Calculated properties

[GGA-PBEsol] Zr4C3Si (P63/mmc): average volume per atom = 14 Å³ per atom
[r2SCAN+D3(BJ)] alpha-SnO (P4/nmm), -2% biaxial strain in the (001) plane: a = 3.725 Å, lattice constant c = 4.823 Å, ρ = 6.685 g cm⁻³, mean distance to the closest neighbouring atom = 2.203 Å, shortest center-to-vertex distance in the O coordination polyhedron = 2.203 Å, longest center-to-vertex distance in the O coordination polyhedron = 2.203 Å [measured: unstrained SnO (P4/nmm): density 6.45 g/cm³ (given as specific gravity); unstrained SnO (tetragonal PbO (B10) type, P4/nmm): a = 3.804, c = 4.826 Å]
[r²SCAN] monoclinic Ta3VN4O4 (Cm, monoclinic), uniaxial [010] strain of -3%: calculated band gap = 1.4 eV
[GGA-PBE] monoclinic ScMo2Cr (P2/m, monoclinic), +1% isotropic strain within the (100) plane: density of states within about 0.2 eV of the Fermi energy = 1.065 states/eV per atom, avg. Fermi velocity vF = 3.512 10⁵ m/s, energy relative to the unstrained structure = 2.329 meV/atom, mean in-plane stress (negative in compression) = 2.257 GPa
[GGA-PBE] monoclinic Ta7NbC8 (C2/m, monoclinic), -1% isotropic strain within the (001) plane: density of states within about 0.4 eV of the Fermi energy = 0.318 states/eV per atom, energy relative to the unstrained structure = 4.647 meV/atom, mean in-plane stress (negative in compression) = -6.631 GPa
[GGA-PBE] monoclinic Sc5Al3N8 (Pm, monoclinic), -1.6% isotropic strain within the (001) plane: a = 5.275 Å, b-axis lattice constant = 3.040 Å, lattice constant c = 10.27 Å, ρ = 4.274 g cm⁻³, mean distance to the closest neighbouring atom = 2.123 Å, shortest center-to-vertex distance in the Al coordination polyhedron = 2.031 Å
[GGA-PBEsol] L21 VFe2Si, cell parameters taken from MnFe2Si: calculated band gap = 0.0 eV
[GGA-PBEsol] alpha-Sn: calculated Vickers hardness (empirical relation) = 3.324 GPa, polycrystalline P-wave velocity = 3.556 km/s, polycrystalline shear wave velocity = 1.968 km/s, Debye temperature from elastic constants = 200.2 K [measured: Debye temperature 210 K (gray); Sn (I41/amd): Vickers hardness 5 kgf/mm² (typical value), transverse speed of sound 1600 m/s, or 1.6 km/s (298 K, approximate typical value); Sn (white, I41/amd): longitudinal speed of sound 3.3 km/s (298 K)]
[DFT-LDA] delafossite CuInO2 (R-3m), -3% uniaxial strain along [0001] (remark: without LO-TO splitting): highest-frequency Γ mode without LO–TO splitting = 718 1/cm [measured: unstrained CuInO2 (3-layer polytype, R-3m): highest zone-centre phonon 678 cm⁻¹ (powder, Raman)]
[GGA-PBE] orthorhombic SiGe7 (Pmm2, orthorhombic): minimum optical phonon frequency ω_min at the Γ point (imaginary modes negative) = 73.32 1/cm
[GGA-PBEsol] LiBr (Pm-3m): mean high-frequency relative permittivity = 3.766, static refractive index n(0) averaged over directions = 1.941, double refraction (ne − no) = 0.000 [measured: LiBr (Fm-3m): electronic permittivity 3.2 (table mostly at 300 K); LiBr (cubic, Fm-3m): refractive index 1.783 (single crystal, at 589 nm, 298 K)]
[GGA-PBEsol] rhombohedral MgGeN2 (R3m, rhombohedral), +0.8% isotropic strain within the (0001) plane: average volume per atom = 12 Å³ per atom
[GW (G0W0 from LDA)] hexagonal WS2 (P6_3/mmc, hexagonal): calculated band gap = 1.3 eV [measured: band gap 1.3 eV (single crystal, p-type)]
[PBE+U] orthorhombic Li4AuNiO5 (Cmcm, orthorhombic): average volume per atom = 10 Å³ per atom
[r²SCAN] HfVN2 (P-6m2): minimum optical phonon frequency ω_min at the Γ point (imaginary modes negative) = 181.9 1/cm
[GGA-PBEsol] tetragonal NaLaTi2O6 (I-42m, tetragonal), +2.4% biaxial strain parallel to (001), zero out-of-plane strain: mean distance to the closest neighbouring atom = 2.081 Å, shortest center-to-vertex distance in the La coordination polyhedron = 2.495 Å, longest center-to-vertex distance in the La coordination polyhedron = 2.767 Å
[HSE06@PBE] rock-salt RbBr (Fm-3m): calculated Eg (direct) = 5.380 eV [measured: optical gap 6.6 eV (lowest absorption peak)]
[GGA-PBEsol] α-W: elastic stiffness constant C44 = 152.7 GPa, ν_VRH = 0.290, polycrystalline P-wave velocity = 5.247 km/s, polycrystalline shear wave velocity = 2.855 km/s, Debye temperature from elastic constants = 378.6 K [measured: C44 151 GPa (bcc, single crystal, 298 K), Poisson's ratio 0.28 (bcc), longitudinal speed of sound 5.41 km/s (bulk (plate) velocity, drawn), transverse speed of sound 2887 m/s (293 K, annealed), Debye temperature 405 K (calorimetric, from specific heat at very low temperatures)]
[GGA-PBE] beta-tridymite SiO2, -1% isotropic strain within the (11-20) plane: mean in-plane stress (negative in compression) = -2.197 GPa
[GGA-PBEsol] orthorhombic Ir2PtNiSi4 (Amm2, orthorhombic), -2.4% isotropic strain within the (010) plane: density of states within about 0.2 eV of the Fermi energy = 0.388 states/eV per atom, energy relative to the unstrained structure = 11.81 meV/atom, mean in-plane stress (negative in compression) = -3.734 GPa
[GGA-PBE] orthorhombic AlNbO4 (Cmmm, orthorhombic): incompressibility = 202 GPa
[DFT-LDA] ScGaN2 (C2/m): heat of formation = -1.4 eV per atom
[GGA-PBEsol] orthorhombic Nb3N5 (Cmcm, orthorhombic): average volume per atom = 13 Å³ per atom
[r²SCAN] tetragonal Pb2TiMnO6 (P4/mmm, tetragonal), +2% isotropic strain within the (001) plane: net magnetic moment μ = 0.3 μ_B/atom